DFT results

Crystal; Space group; experiment; Functional; Remark; Cell volume per atom [Å³ per atom]
Pt2SnVSe8; C2/m, no. 12; -; rVV10; -; 23.0
Co3Sn4; R-3m; -; DFT-LDA; -; 17.2
MoNbN2; P-31m, no. 162; -; GGA-PBEsol; -; 10.2
In3CuP2S2; P-4m2, no. 115; -; r²SCAN; -; 23.4
InGeGaTe3; Fmm2, no. 42; -; PET-OMAD-S (machine-learned potential); -; 26.4
RhNiTa; C2, no. 5; -; HISS; doubtful; 13.8
Mg2CdS2Se; Cmc21; -; GGA-PBEsol; -; 24.3
WRb2Br6; Fm-3m, no. 225; volume 32.06 Å³/atom (diffraction); PET-MAD-S 1.6 (machine-learned potential); -; 31.8